With r2SCAN, we obtain for CrSi₂ (space group I4/mmm) a bulk modulus of 215 GPa. In the lab, CrSi2 (P6222) shows a bulk modulus of 172 GPa (single crystal).